First-principles data

Ca2Au2AsP (Cm) by DFT (r2SCAN) → D(E) averaged from about 0.4 eV below to about 0.4 eV above E_F 0.208 states/eV per atom, largest normal-mode wavenumber at the simulation cell's Brillouin-zone center 338.3 cm^-1, mixing energy relative to CaAuAs and CaAuP in the P-6m2 structure -0.618 meV atom⁻¹
tetragonal CaRu2SiGe (I4mm), on the lattice of CaCo2SiGe by optPBE-vdW → D(E) averaged from about 0.2 eV below to about 0.2 eV above E_F 0.679 states/eV per atom
tetragonal Sc2ZnAl (P4/mmm), +3% biaxial strain in the (110) plane, other dimensions held by DFT-PBEsol → lowest optical phonon frequency at Γ (imaginary shown as negative) 139.6 cm^-1
trigonal Ba2H3Br (P-3m1) by hybrid DFT (HSE06) → E_f -1.11 eV atom⁻¹
monoclinic CuAl2Se3I (Cm), at 8 GPa by DFT-PBEsol (remark: without LO-TO splitting) → highest optical phonon frequency at Γ 423 cm^-1
tetragonal Zn2GeSiP4 (I-4) by DFT-PBEsol → lowest optical phonon frequency at Γ (imaginary shown as negative) 96.83 cm^-1
Mg2C3 (Pnnm), +4.5% shear strain between [001] and [010] by DFT-PBEsol → lowest optical phonon frequency at Γ (imaginary shown as negative) 100.7 cm^-1, orientationally averaged electronic relative permittivity ε_r,∞ 5.613, zero-frequency electronic refractive index (directional average) 2.369
Cs4SeTe (R-3m) by DFT-PBEsol → electron band mass 0.32 m_0
Pb2SSe (C2/m), -1% biaxial strain in the (001) plane by hybrid DFT (HSE06) → theoretical electronic band gap 0.67 eV [experiment: unstrained PbS0.5Se0.5 (alloy, Fm-3m): band gap = 0.33 eV (300 K)]
monoclinic BaC2N2S2 (C2/c) by hybrid DFT (HSE06) → theoretical electronic band gap 5.15 eV
orthorhombic Y2Au2Sn (Immm) by MACE-MPA-0 (machine-learned potential) → E_f -0.77 eV atom⁻¹
hexagonal ZrVB4 (P6/mmm), 1 + 1 superlattice by PET-MAD-S 1.6 (machine-learned potential) → V/N 9.0 Å3/atom
Pb3Zn2SeSTe3 (Cm) by DFT-PBEsol → mass per unit volume 6.808 g/cm³, mean nearest-neighbour distance 2.656 Å, unit-cell edge length a 16.52 Å, b 4.152 Å, lattice constant c 10.92 Å, conventional unit cell angle β 125.7 degrees
tetragonal PtRhCu6 (P4/mmm) by DFT-PBEsol → V/N 12.2 Å3/atom
orthorhombic InGa5NPBi4 (Pmm2) by DFT-PBEsol → E_f 0.03 eV atom⁻¹
tetragonal Ba3Sc2Cu2O5Te2 (I4/mmm) by hybrid DFT (HSE06) (remark: without LO-TO splitting) → highest optical phonon frequency at Γ 733 cm^-1
InGa3NP2As (Pmm2), -3% biaxial strain in the (001) plane by DFT (r2SCAN) → energy relative to the unstrained structure 16.46 meV atom⁻¹, mean in-plane normal stress in the tension-positive convention -4.679 GPa
CsVOBr4 (C2) by PET-OMAD-S (machine-learned potential) → V/N 30.4 Å3/atom
trigonal VSi4C5 (P3m1) by PET-OMat-S (machine-learned potential) → Voigt–Reuss–Hill shear modulus 126.8 GPa, Young's modulus (Voigt–Reuss–Hill average) 314.7 GPa, second-order elastic constant C11 423.6 GPa, second-order elastic constant C12 104.0 GPa, second-order elastic constant C13 78.60 GPa, second-order elastic constant C33 454.1 GPa
orthorhombic SrEuAu2P2 (Imm2) by PET-OMat-S (machine-learned potential) → Voigt–Reuss–Hill shear modulus 33.45 GPa, Young's modulus (Voigt–Reuss–Hill average) 86.09 GPa, ν_H 0.287, aggregate compressional wave velocity V_P 3.656 km s⁻¹, polycrystalline transverse sound velocity 1.998 km s⁻¹, elastic Debye temperature θ_D 233.4 K
monoclinic WTaGeSi3 (Cm) by DFT (r2SCAN) → EPC constant λ 0.238, mean free path l_e of conduction electrons at 300 K 13.50 nm
monoclinic SnSi4Ge2C (Cm), -4.5% biaxial strain in the (001) plane by PET-OMat-S (machine-learned potential) → energy relative to the unstrained structure 36.97 meV atom⁻¹, mean in-plane normal stress in the tension-positive convention -6.370 GPa
vacancy-ordered double perovskite Rb2WCl6 (Fm-3m) by DFT (r2SCAN) → D(E) averaged from about 0.2 eV below to about 0.2 eV above E_F 1.285 states/eV per atom
A15 V3As (Pm-3n) by BEEF-vdW → lowest optical phonon frequency at Γ (imaginary shown as negative) 151.3 cm^-1
hexagonal TiMoCAs (P6_3mc) by DFT-PBEsol → E_f -0.66 eV atom⁻¹
orthorhombic Cs2SiP2 (Ibam) by DFT (LDA) → theoretical min. direct gap 1.512 eV
Sr5MgSe4S2 (C2/m) by PET-MAD-S 1.6 (machine-learned potential) → Voigt–Reuss–Hill shear modulus 31.63 GPa, Young's modulus (Voigt–Reuss–Hill average) 78.23 GPa, largest normal-mode wavenumber at the simulation cell's Brillouin-zone center 240.6 cm^-1, ν_H 0.237, aggregate compressional wave velocity V_P 4.699 km s⁻¹, polycrystalline transverse sound velocity 2.760 km s⁻¹
hexagonal Ti2Sn (P6_3/mmc), +1.5% biaxial strain in the (0001) plane by DFT-PBEsol → V/N 18.1 Å3/atom [experiment: unstrained Ti2Sn (P63/mmc): volume = 17.81 Å³/atom (diffraction)]
orthorhombic LaInO3 (Pnma), -0.75% uniaxial strain along [100] by DFT (r2SCAN) → static ε_r 24.8 [experiment: unstrained LaInO3 (perovskite, Pnma): static permittivity = 39]
tetragonal Cu4HfTe4 (I-42m) by DFT-PBEsol → bulk modulus B 62 GPa
trigonal GaAl2NP2 (P3m1) by PET-OMAD-S (machine-learned potential) (remark: without LO-TO splitting) → highest optical phonon frequency at Γ 567 cm^-1
tetragonal Ba2Y2LiAg3 (I4mm) by DFT (r2SCAN) → E_f -0.17 eV atom⁻¹